Computed values

SiGe (space group Pnma, no. 62) was studied in DFT (r2SCAN), where its calculated band gap equals 0.52 eV. Experimentally, Si0.5Ge0.5 (alloy, amorphous) has an optical gap of 1.43 eV (film, hydrogenated a-Si,Ge:H, about 50 at.% Ge, magnetron sputtered, Tauc plot).

Within hybrid DFT (HSE06), the (11-20) surface of KO3Br (space group R3m, no. 160) (8.9 Å film) is found to have a calculated band gap of 5.79 eV.

The (100) surface of PdNi4 (space group C2/m, no. 12) (3.6 Å film) was studied in DFT (PBEsol), where its calculated band gap equals 0.00 eV.

Cd4SeSTe2 (space group Pm, no. 6) was studied in hybrid DFT (HSE06), where its calculated band gap equals 1.00 eV.

NaLiTa2O6 (space group R3, no. 146) was studied in hybrid DFT (HSE06), where its calculated band gap equals 4.37 eV.

The (100) surface of LaPdGa3 (space group I-4m2) (8.5 Å film) was studied in DFT (LDA), where its calculated band gap equals 0.00 eV.

Cd2HgS2Se (space group P3m1) was studied in HSE06@PBE, where its calculated band gap equals 0.96 eV.

The (10-10) surface of wurtzite InP (10.8 Å film) was studied in HSE06@PBE, where its calculated band gap equals 1.63 eV. Experimentally, InP (P63mc) has a band gap of 1.42 eV (nanostructure, 300 K, photoluminescence).